crystal & space group & functional & band gap by QSGW with the vertex [eV] & least direct gap by QSGW with the vertex [eV] & observed \\
\hline
SnIn2ZnAs4 & I-42m & QSGW with the vertex & 0.63 & 0.63 & - \\
boron monoselenide & R-3m & QSGW with the vertex & 3.51 & 4.55 & - \\
Ir2CaP2 & P3_221 & QSGW with the vertex & 0.64 & 0.64 & - \\
cesium zirconium chloride & Fm-3m & QSGW with the vertex & 6.87 & 6.89 & Cs2ZrCl6 (Fm-3m): optical gap 4.77 eV (nanostructure, UV-visible absorption onset) \\
InB3O6 & C2 & QSGW with the vertex & 7.54 & 7.91 & - \\
tristrontium aluminate & I4/mmm & QSGW with the vertex & 5.50 & 5.77 & Sr3Al2O6 (Pa-3): band gap 6.3 eV \\
Cd2OS & I-42d & QSGW with the vertex & 2.01 & 2.01 & - \\
Ge4SeS3 & P-1 & QSGW with the vertex & 1.96 & 1.96 & - \\